Simulation summary

As2CdSn2 (R-3m, #166) by LDA → cell volume per atom 23.7 Å³ per atom
AlGa3O6 (R3), +3% biaxial strain in the (0001) plane by PBE → cell volume per atom 10.2 Å³ per atom
Mg3GaAlO6 (R3m), +1% uniaxial strain along [0001] by PBE → cell volume per atom 11.2 Å³ per atom
CaCu5-type SrCu5 (P6/mmm), +4.5% biaxial strain in the (0001) plane by PET-OMat-S (machine-learned potential) → cell volume per atom 16.9 Å³ per atom [measured: unstrained SrCu5 (P6/mmm): volume = 16.21 Å³/atom (diffraction)]
Ga2InMn3Ni6 (P-3m1, #164), (0001)-plane biaxial strain: +2.4% by PBE → cell volume per atom 13.2 Å³ per atom
MnFePt (P3m1) by SevenNet-0 (machine-learned potential) → cell volume per atom 12.6 Å³ per atom
MoReS3Se (Pmm2), -0.8% uniaxial strain along [010] by rev-vdW-DF2 → cell volume per atom 18.1 Å³ per atom
AuSScTe (R3m, #160) by PBE → cell volume per atom 27.8 Å³ per atom
GaO6Sc3 (R3, #146), (11-20)-plane biaxial strain: -1.5% by PBEsol → cell volume per atom 10.9 Å³ per atom
AuCuSn2 (P-31m) by PET-OMat-S (machine-learned potential) → cell volume per atom 21.8 Å³ per atom
SnSiO4 (I-4) by PBE → cell volume per atom 18.5 Å³ per atom
ordered InTe0.5S0.5 (R-3m, #166) by PBE → cell volume per atom 26.9 Å³ per atom
HfVP2 (Imm2) by MACE-MPA-0 (machine-learned potential) → cell volume per atom 15.6 Å³ per atom
Ga2TeSe (R3m), at 3 GPa by PBEsol+D3 → cell volume per atom 24.5 Å³ per atom
Al2BGaN4 (Pm, #6) by PET-OMat-S (machine-learned potential) → cell volume per atom 9.7 Å³ per atom
AgIn (P4/mmm, #123) by revPBE+D3(BJ) → cell volume per atom 19.6 Å³ per atom
Li2BiNbO6 (R-3), at 8 GPa by PET-OMat-S (machine-learned potential) → cell volume per atom 11.0 Å³ per atom
h-boron nitride (P63/mmc, #194), (0001)-plane biaxial strain: -0.5% by r2SCAN+rVV10 → cell volume per atom 8.8 Å³ per atom [measured: unstrained BN (P63/mmc): volume = 9.04 Å³/atom (diffraction)]
lithium zinc thiophosphate (I-4, #82), pressurized to 0.5 GPa by PBE → cell volume per atom 21.6 Å³ per atom [measured: LiZnPS4 (I-4) at ambient pressure: volume = 20.96 Å³/atom (diffraction)]
rorisite (CaFCl) (P4/nmm), +2.4% biaxial strain in the (100) plane by PET-MAD-S 1.6 (machine-learned potential) → cell volume per atom 17.7 Å³ per atom [measured: unstrained CaFCl (P4/nmm): volume = 17.23 Å³/atom (diffraction)]
ordered Ga0.5Al1.5O3 (Cm, #8) by LDA → cell volume per atom 9.4 Å³ per atom
SiSn (P63mc), -1% uniaxial strain along [1-100] by PBEsol → cell volume per atom 26.8 Å³ per atom
CrFeCoSi (F-43m) by PBE (remark: doubtful) → cell volume per atom 11.3 Å³ per atom
ordered Ge0.5Sn0.5O (P4/nmm, #129), pressurized to 2 GPa by rev-vdW-DF2 → cell volume per atom 15.3 Å³ per atom
B2 WMo (Pm-3m), +1.5% biaxial strain in the (001) plane by PET-MAD-S 1.6 (machine-learned potential) → cell volume per atom 16.2 Å³ per atom
FeO3Pb2 (Immm, #71) by PBEsol → cell volume per atom 15.1 Å³ per atom
NbAs2 (Pa-3) by PBE → cell volume per atom 21.6 Å³ per atom [measured: NbAs2 (C2/m): volume = 18.01 Å³/atom (295 K, diffraction)]
K2Zn6O7 (P42/mnm), -1.5% biaxial strain in the (100) plane by PBEsol → cell volume per atom 12.8 Å³ per atom [measured: unstrained K2Zn6O7 (P42nm): volume = 13.20 Å³/atom (diffraction)]
InN (F-43m), +1% biaxial strain in the (111) plane by PBE → cell volume per atom 16.2 Å³ per atom [measured: unstrained InN (P63mc): volume = 15.39 Å³/atom (diffraction)]
Bi2O6RuV (P4/mmm, #123), pressurized to 12 GPa by PBEsol → cell volume per atom 11.2 Å³ per atom
CsCl-type RuTi by PBEsol → cell volume per atom 14.1 Å³ per atom [measured: volume = 14.42 Å³/atom (diffraction)]
GeSi7 (Cm), +1.2% biaxial strain in the (001) plane by PBEsol → cell volume per atom 20.8 Å³ per atom